DFT results

CuHg2GaTe4 (I-4), neutral Cu interstitial, 32-atom cell, from the pure elements
functional: r2SCAN
remark: doubtful
defect formation enthalpy ΔH_f: 1.17 eV

CuMgSb (P6_3mc), (10-10)-oriented surface, 15.0 Å film
functional: r2SCAN+SOC
workfunction: 4.42 eV

GaSn2CuO4 (C2/m)
functional: HSE06
mean atomic volume: 14.4 A^3/atom

AgRaSF (P4/nmm)
functional: HISS
calculated largest E_g near the Fermi energy: 2.726 eV
calculated energy gap between occupied and unoccupied states: 2.726 eV

TlHgRbCl6 (P312), (11-20)-oriented surface, 10.2 Å film
functional: PBEsol
calculated energy band gap: 2.16 eV

Ga2ZnAuSc4 (R-3m), V(Sc)⁰ (next to 3 Au, 4 Ga and 1 Zn), 32-atom cell, from the pure elements
functional: optB88-vdW
remark: doubtful: it includes the strain energy of another functional's geometry
defect formation enthalpy ΔH_f: 1.75 eV

Ag3AuS2 (Ibam)
functional: PET-OMAD-S (machine-learned potential)
remark: doubtful: it relaxed to a cell whose proportions differ from the given one's by over 8%
mean atomic volume: 18.5 A^3/atom
measured: Ag3AuS2 (P4132): volume = 19.13 Å³/atom (diffraction)

Ge6Si5C3 (Cm), Ge(i)⁰, 28-atom cell
functional: r2SCAN
largest displacement magnitude among host-lattice atoms: 1.157 Å

Ti4Pt5Zn (P4/mmm), (110) surface, 7.9 Å film
functional: PBEsol
E_surf: 2.35 J/m2

MnCrV4 (P4/mmm), (110)-oriented surface, 4.1 Å film
functional: LDA
workfunction: 4.43 eV

AlRuCrHf (F-43m), (110)-oriented surface, 11.0 Å film
functional: r2SCAN+SOC
workfunction: 4.42 eV

PdNi5Si3 (Amm2)
functional: LDA
remark: doubtful: it includes the strain energy of another functional's geometry
mixing enthalpy with respect to P-62m Pd2Si and P-62m Ni2Si: 49.77 meV/atom

Ag3AuLa3 (Imm2), (100)-oriented surface, 9.3 Å film
functional: MACE-MPA-0 (machine-learned potential)
E_surf: 0.77 J/m2

Ni5Si (Pmmn), (010) surface, 10.9 Å film
functional: PBEsol+DMFT
largest local d moment surviving at long times in the paramagnet: 0.281 μ_B
maximum instantaneous local moment of a d shell: 1.018 μ_B
quasiparticle mass enhancement: 1.849

cubic perovskite TaKO3, Nb(K), 1 in 8
functional: r2SCAN
remark: doubtful: the result may have an error that comes from the set-up or the analysis
average distance from the impurity site to the 12 nearest atoms: 2.696 Å

Ge9C (R3m), (11-20)-oriented surface, 5.8 Å film
functional: r2SCAN
⟨d_NN⟩: 2.286 Å
slab thickness d between the centres of the outermost atoms: 4.861 Å
shortest nearest-neighbor distance: 1.530 Å